DFT results

HSE06+D3 run on NaOH·H2O (space group P21) finished: average volume per atom = 8.3 Å³/atom
r2SCAN+rVV10 run on monoclinic K2Be3SiAs4 (space group Cm, monoclinic) finished: computed band gap E_g = 0.30 eV
r2SCAN+rVV10 run on K3Fe3Cl13 (space group P2) finished: ΔH_f = -1.46 eV per atom
r2SCAN+rVV10 run on rhombohedral mercury hafnium fluoride (HgHfF6) (space group R-3, rhombohedral) finished: average volume per atom = 15.1 Å³/atom
r2SCAN run on trigonal intermetallic CaZnPb (space group P3m1, trigonal) finished: magnetic moment = 0.00 μB per atom
HSE06 run on cubic rubidium silver rhodium chloride (Rb2AgRhCl6) (space group Fm-3m, cubic) finished: computed smallest direct gap = 2.30 eV
r2SCAN+U run on orthorhombic cesium vanadium oxide (Cs2VO3) (space group Cmcm, orthorhombic) finished: ΔH_f = -2.23 eV per atom
r2SCAN+U run on monoclinic Cs7V2I5Br6 (space group C2/m, monoclinic) finished: ΔH_f = -1.66 eV per atom
r2SCAN run on La3Ga (space group P63/mmc) finished: magnetic moment = 0.00 μB per atom
a fit to the RPA's screening (on r2SCAN's bands) run on defect chalcopyrite cadmium gallium selenide finished: range-separation parameter of the model dielectric function = 1.19 Å⁻¹
PBE run on monoclinic lutetium yttrium chloride (LuYCl6) (space group C2, monoclinic) finished: magnetic moment = 0.00 μB per atom
a test of r2SCAN+U's magnetic order (no splitting calculated) run on monoclinic manganese titanium fluoride (MnTiF5) (space group C2/c, monoclinic) finished: average altermagnetic spin splitting (HSE06) = 0.000 eV
PBE+U run on rhombohedral actinium nickel manganese oxide (Ac2NiMnO6) (space group R-3, rhombohedral) finished: ΔH_f = -2.70 eV per atom
PBE run on tetragonal SbOF (antimony(III) oxyfluoride) (space group P-421m, tetragonal) finished: average volume per atom = 15.7 Å³/atom; vs observed: SbOF (Pnma): volume = 16.62 Å³/atom (diffraction)
r2SCAN+U run on LiNiFeCl6 (space group Pnn2) finished: average volume per atom = 20.0 Å³/atom
r2SCAN+rVV10 run on orthorhombic NiTa2Se2S3 (space group Cmcm, orthorhombic) finished: crystallographic density D_x = 6.75 g cm⁻³
r2SCAN+U run on orthorhombic sodium manganese chromium oxide (NaMnCrO4) (space group Imma, orthorhombic) finished: magnetic moment = 0.86 μB per atom
r2SCAN+D4 run on monoclinic P4O3S6 (space group P21/m, monoclinic) finished: ΔH_f = -0.83 eV per atom
r2SCAN run on monoclinic La2(CN2)3 (space group C2/m, monoclinic) finished: ΔH_f = -0.92 eV per atom; vs observed: La2(CN2)3 (phase not stated): formation enthalpy = -229 kcal/mol (298 K)
r2SCAN+rVV10 run on CrAsS (space group P213) finished: crystallographic density D_x = 5.07 g cm⁻³, energy relative to competing phases = 64 meV/atom, E_coh = 3.92 eV per atom
HSE06 run on monoclinic SbO2F (space group C2/m, monoclinic) finished: computed smallest direct gap = 2.97 eV
r2SCAN, from the elastic constants run on tetragonal GdSbO4 (space group I41/a, tetragonal) finished: compressional wave speed in the polycrystal = 5.09 km/s, v_t (polycrystal) = 2.26 km/s, Debye characteristic temperature from elastic data = 311 K
r2SCAN run on hexagonal lutetium platinum silver boride (LuPt6AgB2) (space group P6/mmm, hexagonal) finished: average volume per atom = 14.9 Å³/atom
r2SCAN+rVV10 run on tetragonal ordered Cs0.6Li0.4Cl (space group P-4m2, tetragonal) finished: magnetic moment = 0.00 μB per atom
r2SCAN run on monoclinic HB3O5 (space group P21, monoclinic) finished: average volume per atom = 6.8 Å³/atom
r2SCAN run on CdAl2SeS3 (space group P1) finished: ΔH_f = -1.11 eV per atom
r2SCAN+rVV10 run on tetragonal CdIn2Se4 (cadmium indium selenide) (space group I-42m, tetragonal) finished: ΔH_f = -0.71 eV per atom
r2SCAN+rVV10 run on monoclinic Y3SbSe6 (space group C2/m, monoclinic) finished: average volume per atom = 29.0 Å³/atom
r2SCAN run on tetragonal intermetallic Ag2TiIn (space group I4/mmm, tetragonal) finished: highest magnetic moment on any atom = 0.99 μB, saturation magnetization = 0.00 T, Fermi-level spin polarization magnitude = 0.0 %, energy by which FM order is favored over the best competing order = -70.9 meV per magnetic atom
r2SCAN+rVV10 run on monoclinic lithium bismuth mercury sulfide (Li3BiHgS4) (space group Cm, monoclinic) finished: crystallographic density D_x = 5.00 g cm⁻³, energy relative to competing phases = 42 meV/atom, E_coh = 3.17 eV per atom
r2SCAN run on tetragonal YOI (yttrium oxyiodide) (space group P4/nmm, tetragonal) finished: magnetic moment = 0.00 μB per atom
HSE06 run on VSiF6 (space group Fm-3m) finished: computed smallest direct gap = 4.80 eV